Calculated properties

Crystal; Space group; Case; Functional; Remark; Result; experiment
iron oxychloride; Pmmn; -; optB88-vdW; -; volume 16.2 Å³/atom; volume = 16.47 Å³/atom (diffraction)
full-Heusler Ru2VGe; -; -; PBE+D3; in its own antiferromagnetic order; net magnetic moment 0.00 μB/atom; -
silver orthoperiodate; R-3c; structure from r2SCAN relaxation; DD-r2SCANH; without spin–orbit coupling, which may invert its bands; calculated band gap 1.36 eV; band gap = 1.4 eV (optical)
CeIr2; Fd-3m; -; HSE; -; volume 18.5 Å³/atom; -